First-principles data

1. YScInN₃ (P3̄m1), biaxially strained by +3% in the (0001) plane: PET-OMAD-S (machine-learned potential) average volume per atom 13.2 Å³/atom
2. Ga₃PAs₂ (P3m1): DFT (LDA) theoretical VBM–CBM gap 0.85 eV
3. beta-Sn (I41/amd), +3% biaxial strain in the (001) plane: DFT-PBE average DOS within approximately ±0.2 eV of the Fermi level 0.534 states/eV per atom, average band velocity magnitude at EF 12.14 10⁵ m/s, mean in-plane stress (negative in compression) 2.461 GPa
4. Sr₂TiTaO₆ (P4/mmm): DFT (LDA) mass per unit volume 6.866 g cm⁻³, average nearest-neighbor distance 2.122 angstrom, unit-cell parameter a 5.545 angstrom, cell length c 3.933 angstrom, avg. NN distance at the Ta site (6 neighbors) 1.966 angstrom
5. SrTiO₃ (P4mm): PBE+SOC theoretical Eg (direct) 2.236 eV [measured: SrTiO3 (cubic perovskite, Pm-3m): smallest direct gap 3.77 eV (single crystal, 300 K, spectroscopic ellipsometry)]
6. Ge₃Hf₃N₈ (C2): DFT-PBEsol average volume per atom 12.3 Å³/atom
7. anti-K2NiF4-type Sr₄Sb₂O: DFT-PBE directionally averaged hole effective mass (harmonic mean) 0.268 m₀
8. In₃GaAl₃As₇ (R3m): MACE-MPA-0 (machine-learned potential) (remark: without LO-TO splitting) ω_max(Γ) 339 cm⁻¹
9. Nb₃Sn (P6₃/mmc): DFT-PBEsol ΔHf -0.10 eV/atom [measured: NbSn0.3333 (alloy, Pm-3n): formation enthalpy -0.1678 eV/atom (298 K, Knudsen effusion mass spectrometry at high temperature)]
10. Al₃PAsSb (P3m1): DFT-PBE (remark: doubtful) direction-averaged optical dielectric constant 10.10, long-wavelength index of refraction (isotropic average) 3.178
11. ordered In₀.₅Al₀.₅ScS₃ (R3): MACE-MPA-0 (machine-learned potential) stiffness matrix element C44 32.81 GPa, νH 0.322, longitudinal sound speed in the polycrystalline material 6.005 km/s, transverse acoustic velocity vT in polycrystalline form 3.078 km/s, Debye characteristic temperature from elastic data 374.4 K
12. Ti₃C₂ MXene (P6₃/mmc), 8 GPa: DFT-PBEsol dilatation ΔV/V -4.720 %
13. Li2AgAl (F-43m): PET-MAD-S 1.6 (machine-learned potential) average volume per atom 15.5 Å³/atom [measured: volume 16.00 Å³/atom (diffraction)]
14. ordered CrP₀.₅Sb₀.₅ (P6̄m2), at the lattice parameters of Cr₂PAs: DFT (LDA) net magnetization 0.96 Bohr magnetons per atom
15. C₇Si₅ (P3m1): DFT-PBEsol average volume per atom 9.3 Å³/atom
16. HfZrS4 (P-3m1), -2.4% uniaxial strain along [1-100], other dimensions held: PBE+D3(BJ) average nearest-neighbor distance 2.526 angstrom, minimum first-shell coordination distance d_min of Zr 2.534 angstrom, longest Zr bond length in the first coordination shell 2.549 angstrom
17. ordered Ba₀.₅Sr₀.₅RuO₃ (Amm2): MACE-MPA-0 (machine-learned potential) bulk modulus B0 144 GPa
18. CdI2-type TiTe₂: rev-vdW-DF2 average volume per atom 26.5 Å³/atom [measured: volume 26.76 Å³/atom (diffraction)]
19. ordered In₀.₅Ga₀.₅Se₀.₅Te₀.₅ (P3̄m1), biaxially strained by +2% in the (0001) plane: PBE+D3(BJ) (remark: without LO-TO splitting) ω_max(Γ) 239 cm⁻¹
20. Ni₃TeO₆ (R3): B3LYP net magnetization 0.20 Bohr magnetons per atom
21. ilmenite-type ZnSnO3 (R-3), at 4.5 GPa: DFT-PBEsol unit-cell parameter a 5.269 angstrom, cell length c 13.82 angstrom, mass per unit volume 6.957 g cm⁻³, average nearest-neighbor distance 2.013 angstrom, avg. NN distance at the Sn site (6 neighbors) 2.071 angstrom [measured: ZnSnO3 (R-3) at ambient pressure: a = 5.284, c = 14.091 Å (powder, X-ray diffraction)]
22. Zn₄ZrP₂Bi₂ (P4/mmm): DFT-PBE theoretical VBM–CBM gap 0.00 eV
23. fluorite-type CoSi₂ (Fm3̄m): rev-vdW-DF2 (remark: without LO-TO splitting) ω_max(Γ) 331 cm⁻¹
24. BaPd₂CSe (P4mm), biaxially strained by -1% in the (100) plane: DFT-PBEsol average volume per atom 18.6 Å³/atom